With DFT-r2SCAN, we obtain for strontium orthogermanate (space group No. 40) a highest phonon frequency of 768 cm-1, a highest longitudinal phonon frequency at gamma of 768 cm-1, a mean phonon frequency of 313 cm-1, a Debye temperature of the mean phonon frequency of 600 K, a widest phonon gap of 178 cm-1 and a zero point energy of 58.2 meV/atom.

With DFT-r2SCAN, we obtain for B₂GeMgO₆ (space group No. 148) (at 600 K) a lattice thermal conductivity within one 100 nm grain (a) of 8.5 W/(m K), a lattice thermal conductivity within one 100 nm grain (b) of 8.5 W/(m K) and a lattice thermal conductivity within one 100 nm grain (c) of 4.5 W/(m K).

With r2SCAN with spin–orbit coupling, we obtain for negative charge carriers (e⁻) in As₂CuGa₃Se₂ (space group No. 115) (remark: The undoped crystal's own electrons and holes change the coefficient by 10 μV/K or more up to 10¹⁸ per cm³ at 600 K and up to 10¹⁹ at 900 K, and the second set's often at heavier doping and lower temperature too. Those values hang on the gap, and on giving electrons and holes the same relaxation time. r2SCAN usually makes a gap too narrow. HSE06 gives these bands a gap of 0.91 eV) a highest power factor over relaxation time (300 K) of 3.1 ×10¹⁰ W/(m K² s), a highest power factor over relaxation time (600 K) of 12 ×10¹⁰ W/(m K² s) and a highest power factor over relaxation time (900 K) of 26 ×10¹⁰ W/(m K² s).

With HSE06 with spin–orbit coupling, we obtain for positive charge carriers (holes) in As₃Rb₂ (space group No. 69) a Seebeck coefficient at 300 K (doping 1e+18 per cm³) of 433 μV/K, a Seebeck coefficient at 300 K (doping 1e+19 per cm³) of 241 μV/K, a Seebeck coefficient at 300 K (doping 1e+20 per cm³) of 88 μV/K and a Seebeck coefficient at 300 K (doping 1e+21 per cm³) of 25 μV/K.

Calculations on La₄O₄S₃ (space group No. 38) with DFT-r2SCAN (remark: signs depend on the cell's orientation) yield a second-harmonic coefficient (d31) of -7.34 pm/V, a second-harmonic coefficient (d33) of -2.47 pm/V and a second-harmonic coefficient (d32) of 0.37 pm/V.

With HSE06 with spin–orbit coupling, we obtain for positive charge carriers (holes) in BiRhZr (space group No. 216) a highest power factor over relaxation time (300 K) of 7.2 ×10¹⁰ W/(m K² s), a highest power factor over relaxation time (600 K) of 22 ×10¹⁰ W/(m K² s) and a highest power factor over relaxation time (900 K) of 46 ×10¹⁰ W/(m K² s).

With DFT-r2SCAN, we obtain for BiCaCuS₃ (space group No. 11) a rms displacement along one axis at 0 K (Ca) of 0.056 Å, a rms displacement along one axis at 0 K (Bi) of 0.036 Å, a rms displacement along one axis at 0 K (Cu) of 0.056 Å and a rms displacement along one axis at 0 K (S) of 0.054 Å.

Calculations on K₈Sb₄Sn (space group No. 227) with r2SCAN+rVV10 yield a mean on site force constant (K) of 25 N/m, a mean on site force constant (Sn) of 109 N/m and a mean on site force constant (Sb) of 57 N/m.

Calculations on ordered Hf₀.₂₅Ti₀.₇₅O₂ (space group No. 2) with DFT-r2SCAN yield a rms displacement along one axis (O, 0 K) of 5.3 pm, a rms displacement along one axis (O, 300 K) of 7.4 pm, a rms displacement along one axis (Ti, 0 K) of 3.8 pm, a rms displacement along one axis (Ti, 300 K) of 6.2 pm, a rms displacement along one axis (Hf, 0 K) of 2.7 pm and a rms displacement along one axis (Hf, 300 K) of 5.4 pm.

Calculations on CaMg2(SO4)3 (space group P63/m) with DFT-r2SCAN (remark: has imaginary modes; without LO-TO splitting) yield a highest zone-center phonon of 1259 cm-1.

Calculations on fresnoite-type H₈N₂O₈V₃ with r2SCAN+U+rVV10 yield a volume of 10.2 Å³/atom. Experiment gives H8N2O8V3 (P4bm) a volume of 10.51 Å³/atom (diffraction).

With DFT-r2SCAN, we obtain for BaCuP (space group P-6m2) (at 300 K) a lattice thermal conductivity (a) of 3.7 W/(m K), a lattice thermal conductivity (b) of 3.7 W/(m K) and a lattice thermal conductivity (c) of 5.6 W/(m K).